Simulation summary

Formula & Space group & Case & Method & Computed bandgap [eV] & measured \\
\hline
M'-yttrium tantalate & P2/c & -1.5% biaxial strain in the (001) plane & GLLB-SC & 6.7 & YTaO4 (P2/c): optical gap = 5.1 eV (at an unstated temperature, from absorption and luminescence, on a powder) \\
Hf$_2$NbTiO$_8$ & P$\bar{4}$2m & - & r²SCAN+rVV10 & 0.0 & - \\
MgAl2CGe & P3m1 & +1.2% uniaxial strain along [0001] & r2SCAN & 0.0 & - \\
2H-silver aluminum oxide & - & +4.5% biaxial strain in the (0001) plane & GW (G0W0@PBEsol) & 2.8 & unstrained AgAlO2 (β, cristobalite type): band gap = 2.95 eV \\
ScMn$_6$Sn$_6$ & P6/mmm & - & RPBE & 0.0 & - \\
Cs2AgYBr6 & P4/mmm & P4/mmm order with 67% unlike pairs & B3LYP & 3.8 & - \\
SnGeSi10 & Cm & -2% biaxial strain in the (100) plane & HSE06@PBE & 0.9 & - \\
rutile MnF2 & P42/mnm & - & PBE+U & 3.6 & band gap = 9.0 eV (rutile) \\
Ni$_2$AuBi & Fm$\bar{3}$m & - & PW91 & 0.0 & - \\
Nb$_5$CN$_4$ & R$\bar{3}$m & on the lattice of Hf5CN4 & PBEsol & 0.0 & - \\
Si$_3$As$_4$ & P6$_3$/m & - & PBE+D2 & 0.0 & - \\
Ge5Si7 & P3m1 & -2% uniaxial strain along [1-100] & HSE06 & 0.4 & - \\